[AM05] AlBN2 (P3m1), at 8 GPa: ε_s = 9.8
[DFT (LDA)] CaPb2I6 (P3m1, no. 156), +1.5% equibiaxial strain in (0001): average electron effective mass = 0.31 m_0
[LDA (VWN)] D0a Ni3Nb: DOS within ~0.2 eV of E_F = 0.652 states/eV per atom
[DFT-PBE] ZrNb2TaN4 (Cm): mean distance d_avg of the 6 nearest atoms from the Ta site = 2.223 Å
[DFT (r2SCAN)] NbCrN2 (P4/mmm, no. 123), non-spin-polarized: DOS within ~0.4 eV of E_F = 0.921 states/eV per atom
[DFT-PBE] S (C2/m): volume per atom = 20.3 Å^3/atom; vs measured: S (Fddd): volume 25.32 Å³/atom (diffraction)
[DFT-PBE] FeHfSr2O6 (Fm-3m, no. 225), spins antiparallel between neighbouring (111) planes (remark: doubtful): DOS within ~0.4 eV of E_F = 0.337 states/eV per atom
[PET-MAD-S 1.6 (machine-learned potential)] Mg3In3Si2 (Pm), -3.6% biaxial strain in the (001) plane, other dimensions held: ΔE vs. the undeformed cell = 22.33 meV/atom, mean biaxial stress (tension positive) = -4.944 GPa
[SevenNet-0 (machine-learned potential)] pyrite-type PdS2 (Pa-3, no. 205) (remark: doubtful: the cell is unstable against strain in DFT): modulus of rigidity (Hill average) = 7.39 GPa, Young's modulus (Voigt–Reuss–Hill average) = 21.63 GPa, C11 = 101.2 GPa, C12 = 93.85 GPa, C44 = 11.76 GPa, Poisson's ratio from the Hill-averaged bulk and shear moduli = 0.463
[DFT-PBEsol] NbTaS2Se2, 2D form (remark: doubtful): DOS within ~0.2 eV of E_F = 0.514 states/eV per atom
[DFT-PBEsol] Sn2AuCoZr2 (R3m, no. 160): C13 = 86.68 GPa, C33 = 225.8 GPa, C44 = 71.49 GPa, Poisson's ratio from the Hill-averaged bulk and shear moduli = 0.286, longitudinal acoustic velocity (polycrystalline average) = 4.884 km/s, aggregate shear-wave velocity V_S = 2.672 km/s
[TPSS] Pb5C4Ge (Imm2, no. 44): DOS within ~0.2 eV of E_F = 0.106 states/eV per atom
[DFT-PBE] GeSe, 2D form, under an in-plane biaxial strain of +0.75%: calculated bandgap = 1.25 eV
[GFN1-xTB (tight binding)] 2H-SiC (P63mc), -0.75% uniaxial strain along [11-20]: average electron effective mass = 0.55 m_0; vs measured: unstrained SiC (α, wurtzite, P63mc): electron mass 0.6 m_e
[DFT-PBE] Cr2WB3 (Amm2, no. 38): DOS within ~0.4 eV of E_F = 0.624 states/eV per atom
[DFT-PBEsol] Ni2Co3Si10 (C2/m, no. 12), -3% equibiaxial strain in (001): longest Co bond length in the first coordination shell = 2.300 Å, (001) out-of-plane strain = 2.978 %